Simulation summary

tetragonal CaTiAs₂ (P4/nmm, No. 129)
functional: r²SCAN
cell volume per atom: 24.8 Å³ per atom

monoclinic SbAsSe₄ (C2/m, No. 12)
functional: r2SCAN+rVV10
cell volume per atom: 28.1 Å³ per atom

triclinic Cu₃GaO₃ (P1̄, No. 2)
functional: r²SCAN
cell volume per atom: 11.4 Å³ per atom

cubic cobalt(II) oxide (Fm3̄m, No. 225)
functional: r²SCAN
cell volume per atom: 9.5 Å³ per atom
experimental value: volume 9.65 Å³/atom (diffraction)

rhombohedral HfTaN₃ (R3c, No. 161)
functional: r²SCAN
cell volume per atom: 12.0 Å³ per atom

tetragonal silver aluminum sulfide (P4̄m2, No. 115)
functional: r²SCAN
cell volume per atom: 21.2 Å³ per atom
experimental value: AgAlS2 (P3m1): volume 18.14 Å³/atom (diffraction)

tetragonal Cu₃MgFe₈O₁₆ (P4̄m2, No. 115)
functional: r2SCAN+U
cell volume per atom: 10.7 Å³ per atom

V4Mn (I4/m)
functional: r²SCAN
cell volume per atom: 12.6 Å³ per atom